Computed values

Within PBEsol, ordered Ba<sub>0.5</sub>Ca<sub>0.5</sub>AuP in P-3m1 (remark: without LO-TO splitting) is found to have a highest zone-center phonon of 234 cm⁻¹.
2H-tungsten diselenide was studied in rev-vdW-DF2, where its lowest optical phonon at the zone centre (negative if imaginary) equals 22.32 cm⁻¹, its mean lattice thermal conductivity at 300 K equals 34.91 W/(m K), its lattice thermal conductivity across the c axis at 300 K equals 51.02 W/(m K), its lattice thermal conductivity along the c axis at 300 K equals 2.711 W/(m K) and its mean lattice thermal conductivity at 300 K with a single isotope of each element equals 37.38 W/(m K). In the lab, WSe2 (P63/mmc) shows a thermal conductivity of 40 W/(m K) (in the basal plane, 295 K, time-domain thermoreflectance) and a thermal conductivity of 2.45 W/(m K) (along c, 295 K, time-domain thermoreflectance).
Within HSE06, NbRu in Cmmm is found to have a calculated band gap of 0.00 eV.
Within MACE-MPA-0 (machine-learned potential), Se2 Sn1 Ta1 in P-6m2 is found to have a lowest optical phonon at the zone centre (negative if imaginary) of 26.41 cm⁻¹.
Within optB88-vdW, ordered Zn<sub>0.75</sub>Cd<sub>0.25</sub> in Pm-3m is found to have a volume of 17.4 Å³ per atom.
Within optB86b-vdW, L12 Pt3Ag in Pm-3m (+1% uniaxial strain along [110]) (remark: doubtful) is found to have a density of states within about 0.2 eV of the Fermi level of 0.948 states/eV per atom.
Within HSE06, Ca2 Cr1 Mg1 O6 in I4/m is found to have a lowest optical phonon at the zone centre (negative if imaginary) of -86.23 cm⁻¹.
Within vdW-DF2, AuCd-type MoIr (+2% biaxial strain in the (001) plane) is found to have a density of states within about 0.2 eV of the Fermi level of 0.799 states/eV per atom, a mean Fermi velocity of 5.105 10⁵ m/s, an energy relative to the unstrained cell of 20.13 meV/atom and a mean in-plane stress, positive in tension of 9.626 GPa.
Ba3 In4 O9 in R3 was studied in PBEsol (remark: doubtful), where its hole mass (harmonic mean over directions) equals 1.653 m_e.
Within r2SCAN, Hf1 Mo1 Si1 in Fmmm is found to have a density of 10.39 g/cm³, a mean distance to the nearest neighbour of 2.612 Å, a lattice constant a of 5.105 Å, a lattice constant b of 8.438 Å, a lattice constant c of 8.979 Å and a mean distance from the Hf site to its 15 nearest neighbours of 3.025 Å.
Within PBEsol, Ca1 Cu2 Si1 Te4 in I-42m is found to have a volume of 28.8 Å³ per atom.
Within PBEsol, Ba2 O2 Se1 Te1 Zn2 in P3m1 is found to have an elastic Debye temperature of 238.3 K.
Sb2 Sc1 Ti2 Zr1 in I4mm was studied in MACE-MPA-0 (machine-learned potential), where its elastic constant C44 equals 45.58 GPa, its Poisson's ratio (Hill average) equals 0.307, its longitudinal speed of sound in a polycrystal equals 5.071 km/s, its transverse speed of sound in a polycrystal equals 2.677 km/s and its elastic Debye temperature equals 324.4 K.
F6 N1 O2 P1 in Cmmm (at 2 GPa) was studied in mBJ, where its calculated band gap equals 4.39 eV.
La1 Mg3 in I4/mmm was studied in PBEsol, where its phonon-limited resistivity at 300 K equals 52.5 μΩ cm.
Within HSE06, Ge3 Ni1 Pd2 Ti3 in Amm2 (+4.5% uniaxial strain along [100], other dimensions held) is found to have a calculated band gap of 0.00 eV.
ordered In<sub>0.2</sub>Al<sub>0.8</sub>As<sub>0.2</sub>Sb<sub>0.8</sub> in R3m was studied in HSE06 (remark: doubtful: it includes the strain energy of another functional's geometry), where its formation energy equals -0.30 eV per atom.
galena (lead sulfide) (-1% biaxial strain in the (111) plane) was studied in LDA, where its energy relative to the unstrained cell equals 1.225 meV/atom and its mean in-plane stress, positive in tension equals -0.744 GPa.
Within HSE06, Al3 Pd1 Sr1 in I4mm (+1.12% shear strain between [001] and [110]) is found to have a density of states within about 0.2 eV of the Fermi level of 0.351 states/eV per atom, an energy relative to the unstrained cell of 0.203 meV/atom and a shear stress of 0.352 GPa.
Al1 Nb1 W1 in I4mm (on the lattice of VWAl) was studied in HSE06, where its density of states within about 0.2 eV of the Fermi level equals 0.313 states/eV per atom and its mean Fermi velocity equals 5.024 10⁵ m/s.
Al1 Ga2 Mn6 Si3 in Immm was studied in PBEsol, where its mean distance from Ga to its 12 nearest neighbours equals 2.568 Å.
Within HSE06, LuAgO in P4/nmm is found to have a lowest optical phonon at the zone centre (negative if imaginary) of 38.05 cm⁻¹.
Within PET-OMat-S (machine-learned potential), layered antiperovskite Li7O2Br3 in I4/mmm is found to have a volume of 14.3 Å³ per atom. In experiments on it, the volume is 14.66 Å³/atom (diffraction).
Fe1 Pd7 in Fm-3m was studied in r2SCAN (remark: without LO-TO splitting), where its highest zone-center phonon equals 237 cm⁻¹.